AsIn₂Sb (P4₁2₁2, tetragonal) / r²SCAN+rVV10 / volumetric mass density 5.37 g cm⁻³ / energy above the lowest-energy combination of other phases 89 meV/atom / energy of cohesion 2.98 eV per atom
C₃Hf₆N₅ (P-3m1, trigonal) / DFT (r2SCAN) / volumetric mass density 11.75 g cm⁻³ / energy above the lowest-energy combination of other phases 222 meV/atom / energy of cohesion 7.45 eV per atom / DOS at the Fermi level 0.26 per eV per atom
Hf2GaAl (P4/mmm), (311) surface / DFT (r2SCAN) / surface formation energy 1.75 J/m^2
Nb₄O₁₁ (C2, monoclinic) / hybrid DFT (HSE06) / computed minimum vertical gap between the valence and conduction bands 3.35 eV / computed electronic band gap E_g with SOC included 3.34 eV
AlAsSZn (R3m, rhombohedral) / DFT (r2SCAN) / magnetic moment 0.00 μB/atom
Au₂Hf₄Zn (Cmmm, orthorhombic) / DFT (r2SCAN) / ΔE_f -0.30 eV per atom
CoSe₄Zn₃ (Pmc2₁, orthorhombic) / DFT (r2SCAN) / computed band gap 1.47 eV
chalcopyrite AsGa₂P (I-42d, tetragonal) / hybrid DFT (HSE06) / computed band gap 2.05 eV; vs lab value: AsGa2P (alloy, F-43m): band gap 2.0 eV (300 K)
BiO₆ScY₂ (R-3, rhombohedral) / DD-RSH-CAM with spin-orbit coupling / computed band gap 4.83 eV
N₂NbSc (P6₃/mmc, hexagonal), (10-13) facet / DFT (r2SCAN) / vacuum work function 2.93 eV
AgCaHgO₄Sc (P2/m, monoclinic) / DFT (r2SCAN) / magnetic moment 0.00 μB/atom
NbO₇PTi (Pc, monoclinic) / HSEsol / magnetic moment 0.00 μB/atom
orthorhombic MnNiSi / DFT (r2SCAN) / K_0 157 GPa
As₃BiSr₃ (P2₁3, cubic) / r²SCAN+rVV10 / magnetic moment 0.00 μB/atom
Fe-microcline (FeKO₈Si₃) / r²SCAN+U / ΔE_f -2.77 eV per atom
Pt5Te6 (R-3m) / r²SCAN+D4 / ΔE_f -0.40 eV per atom
Mo₃N₁₀Si₂Ta₂Ti₂ (R3m, rhombohedral) / DFT (r2SCAN) / atomic volume 10.3 Å^3/atom
Ag₆Al₈S₁₅ (F23, cubic) / r²SCAN+rVV10 / atomic volume 23.7 Å^3/atom
LaPd₅Si₂Y (P4/mmm, tetragonal), (112) facet / DFT (r2SCAN) / vacuum work function 4.05 eV
1T-MnO₂ (P-3m1, trigonal) / r²SCAN+rVV10 / magnetic moment 0.00 μB/atom
Cu₂O (C2/m, monoclinic) / r²SCAN+U+rVV10 / computed minimum vertical gap between the valence and conduction bands 0.92 eV; vs lab value: Cu2O (Pn-3m): band gap 2.12 eV (300 K)
CaO₄Pu (C2/m, monoclinic) / hybrid DFT (HSE06) / atomic volume 12.4 Å^3/atom
InSe (R-3m) / hybrid DFT (HSE06) / computed band gap 1.11 eV; vs lab value: InSe (γ, R3m): band gap 1.25 eV (single crystal, 298 K, PL peak energy, exfoliated multilayer flake about 20 nm thick, photoluminescence)
B3 MgTe, (110) facet / DFT (r2SCAN) / IP 6.11 eV
Co₅Si (P4/mmm, tetragonal) / DFT (r2SCAN) / atomic volume 10.7 Å^3/atom
Al₈Ga₇InMg₇MnO₃₂ (P1, triclinic) / DFT (r2SCAN) / ΔE_f -2.77 eV per atom
B₃Nb₂Sn (Immm, orthorhombic), (001) facet / RPBE / H adsorption energy (RPBE) 0.70 eV
Ag₇Ga₇RhS₁₂Te₄Zn (P1, triclinic) / DFT (r2SCAN) / volumetric mass density 5.24 g cm⁻³ / energy above the lowest-energy combination of other phases 99 meV/atom / energy of cohesion 3.36 eV per atom
Hf7Ge16SiO48 (P2) / DFT (r2SCAN) / magnetic moment 0.00 μB/atom
Ge₂O₇Rb₂Si (Cc, monoclinic), (010) facet / r²SCAN+rVV10 / surface formation energy 0.42 J/m^2
BeCu₄Ga₅LiMg₉Te₂₀ (I-4, tetragonal) / hybrid DFT (HSE06) / computed band gap 2.11 eV
HoPbPd₂ (Fm-3m, cubic) / DFT (r2SCAN) / K_0 110 GPa